{"compound": "Ba2Fe2Zn2GeAs3", "space_group": "Pm", "method": "r2SCAN meta-GGA", "formation energy [eV per atom]": -0.62}
{"compound": "FeWCl6", "space_group": "Pmma", "method": "r2SCAN+U+rVV10", "magnetic moment [μB per atom]": 0.00}
{"compound": "MgZnO2", "space_group": "P3m1", "method": "r2SCAN meta-GGA", "volume [Å³ per atom]": 11.8}
{"compound": "NaLiCuOF2", "space_group": "P-1", "method": "PET-OMat, harmonic, on a structure that the potential relaxed and DFT didn't", "lowest optical phonon at Γ (negative if imaginary) by a learned potential [cm⁻¹]": 8, "highest phonon at Γ without the LO shift by a learned potential [cm⁻¹]": 555, "lowest phonon among the waves that double the cell (negative if imaginary) by a learned potential [cm⁻¹]": -31, "most imaginary phonon (negative, or 0 if there is none) by a learned potential [cm⁻¹]": -32, "top of the phonon spectrum by a learned potential [cm⁻¹]": 606}
{"compound": "AgSbS2", "space_group": "P4_122", "method": "DFT (PBEsol)", "formation energy [eV per atom]": -0.19, "experiment": "AgSbS2 (phase not stated): formation enthalpy = -103 kJ/mol, or -0.267 eV/atom (298 K, EMF)"}
{"compound": "Ti5Mn4", "space_group": "I4/mmm", "method": "r2SCAN meta-GGA", "shear modulus [GPa]": 43, "Young's modulus [GPa]": 111}
{"compound": "CaMgCoSnS4", "space_group": "Cmc21", "method": "r2SCAN meta-GGA", "computed least direct gap [eV]": 0.63}
{"compound": "Sr2O(O3)", "space_group": "Cm", "method": "r2SCAN meta-GGA", "density [g/cm³]": 4.19, "energy above competing phases [meV/atom]": 199, "cohesive energy [eV/atom]": 4.39, "experiment": "Sr2O(O3) (tetragonal, I4/mmm): density = 4.78 g/cm³ (298 K)"}
{"compound": "Cu2Ru2O5", "space_group": "Pmmn", "method": "r2SCAN meta-GGA", "formation energy [eV per atom]": -0.85}
{"compound": "Sr2Mg3S5", "space_group": "Pmn2_1", "method": "r2SCAN meta-GGA", "formation energy [eV per atom]": -1.96}
{"compound": "V5Fe10Ga4Si", "space_group": "I4/m", "method": "r2SCAN meta-GGA", "volume [Å³ per atom]": 11.9}
{"compound": "Fe32AsSe8S23", "space_group": "Cm", "method": "r2SCAN meta-GGA", "formation energy [eV per atom]": -0.49}
{"compound": "Ag3(HSeO4)(SeO4)", "space_group": "P1", "method": "AFQMC on cohesion (against r2SCAN)", "correction by AFQMC to the cohesive energy [eV per atom]": 0.00}
{"compound": "Ca3TiOS4", "space_group": "Pnnm", "method": "r2SCAN meta-GGA", "magnetic moment [μB per atom]": 0.00}
{"compound": "NiVTe2", "space_group": "Pmna", "method": "DFT-LDA", "magnetic moment [μB per atom]": 0.00}
{"compound": "CoNbF6", "space_group": "R-3", "method": "r2SCAN+U+rVV10", "remark": "the magnetic order is undecided", "magnetic moment [μB per atom]": 0.00}
{"compound": "Ge2TeO6", "space_group": "P-31m", "method": "r2SCAN meta-GGA", "remark": "without LO-TO splitting", "highest zone-center phonon [cm⁻¹]": 698}
{"compound": "La3Mg4Sb5O21", "space_group": "C2", "system": "(30-1) surface", "method": "r2SCAN meta-GGA", "remark": "may be polar", "surface energy [J/m²]": 1.22}
{"compound": "NaTaWO6", "space_group": "Pnma", "method": "r2SCANh", "formation energy [eV per atom]": -2.61}
{"compound": "mullite-type Bi2Fe4O9", "method": "r2SCAN+U", "bulk modulus [GPa]": 89, "experiment": "bulk modulus = 74 GPa (X-ray diffraction in a diamond anvil cell)"}
{"compound": "MgSc3GeN5", "space_group": "P-1", "method": "r2SCAN meta-GGA", "magnetic moment [μB per atom]": 0.00}
{"compound": "Hg3As4O12Br2", "space_group": "P-1", "system": "(001) slab", "method": "r2SCAN+rVV10", "surface energy [J/m²]": 0.09}
{"compound": "Cu2TiO3(SeO3)", "space_group": "P-1", "method": "r2SCAN+rVV10", "volume [Å³ per atom]": 12.3}
{"compound": "Fe2Co", "space_group": "I4/mmm", "method": "r2SCAN meta-GGA", "bulk modulus [GPa]": 196}